First-principles data

formula & space group & case & method & remark & calculated band gap [eV] & lab value \\
\hline
AgAuTe4 & P2/c & - & r2SCAN-L & - & 0.00 & band gap = 0 eV (metallic, no gap) \\
NaAsS2 & P21/c & - & BLYP & it relaxed far from the starting structure & 1.32 & band gap = 2.23 eV \\
BiCdO$_2$Cl & P2$_1$/m, No. 11 & lattice parameters and atomic positions from r2SCAN+rVV10 & QSGW with the vertex & - & 5.18 & - \\
Cs$_2$MgGe$_3$Se$_8$ & P2$_1$2$_1$2$_1$, No. 19 & - & MS2 & - & 2.11 & band gap = 2.04 eV (orthorhombic) \\
Pb3O4 & P42/mbc & on the r2SCAN structure & CAM-B3LYP & - & 4.75 & band gap = 2.14 eV (red lead) \\
antifluorite sodium selenide & - & lattice parameters and atomic positions from r2SCAN+rVV10 & QSGW & - & 5.11 & - \\
Sr$_4$V$_2$O$_4$(Se$_2$O$_5$)(SeO$_3$)$_4$ & Fdd2, No. 43 & - & HSEsol & - & 4.23 & band gap = 2.66 eV (powder, UV-vis diffuse reflectance) \\
RuSe$_2$ (ruthenium diselenide) & Pa$\bar{3}$, No. 205 & geometry optimized with r2SCAN & r2SCAN0 & - & 2.09 & optical gap = 1.0 eV (300 K, direct) \\
Rh2O3 & R-3c & - & HSEsol & - & 2.55 & band gap = 1.4 eV (I) \\
ZrW$_2$O$_8$ (zirconium tungstate) & P2$_1$3, No. 198 & geometry optimized with r2SCAN & CAM-B3LYP & - & 8.35 & band gap = 4.0 eV (powder) \\
orthorhombic silicon phosphide & Cmc2$_1$, No. 36 & lattice parameters and atomic positions from r2SCAN+rVV10 & r2SCAN0 & - & 2.66 & band gap = 1.71 eV \\
zhangpeishanite (barium fluorochloride) & - & - & optB86b-vdW & - & 5.36 & - \\
α-germanium selenide & Pnma, No. 62 & lattice parameters and atomic positions from r2SCAN+rVV10 & QSGW with the vertex & - & 1.64 & band gap = 1.13 eV (single crystal, room-temperature absorption) \\
CsSnI$_3$ (cesium tin iodide) & Pnma, No. 62 & lattice parameters and atomic positions from r2SCAN+rVV10 & HISS & it relaxed far from the starting structure & 1.17 & - \\
Re$_2$O$_7$ (rhenium(VII) oxide) & P2$_1$2$_1$2$_1$, No. 19 & - & r2SCANh & - & 4.10 & - \\
Hg$_3$Se$_2$Br$_2$ & C2/m, No. 12 & lattice parameters and atomic positions from r2SCAN+rVV10 & HSE06 with spin-orbit coupling & - & 2.27 & band gap = 2.22 eV (direct) \\
pyrite iron disulfide & - & - & RPBE & - & 0.46 & - \\
NaSmP2S6 & P21/c & - & HSE06 & 4f levels left out & 3.85 & - \\
Ba$_2$B$_{10}$O$_{17}$ & P$\bar{1}$, No. 2 & geometry optimized with r2SCAN & G0W0@r2SCAN & - & 9.02 & - \\
pyrite-type zinc disulfide & - & geometry optimized with r2SCAN & r2SCANh & - & 2.46 & band gap = 2.7 eV \\
LaVO4 & P21/c & on the r2SCAN structure & CAM-B3LYP & - & 8.37 & band gap = 3.5 eV (monoclinic monazite, powder) \\
filled skutterudite CeFe4P12 & Im-3 & on the r2SCAN structure & CAM-B3LYP & - & 3.44 & band gap = 0.13 eV (filled skutterudite, single crystal, fit to activated behaviour) \\
chalcopyrite ZnGeP2 & I-42d & on the r2SCAN structure & an optimally tuned hybrid with spin-orbit coupling & - & 1.89 & band gap = 2.1 eV (single crystal, 300 K) \\
chalcopyrite AgGaS2 & I-42d & - & HSEsol & - & 2.18 & band gap = 2.73 eV \\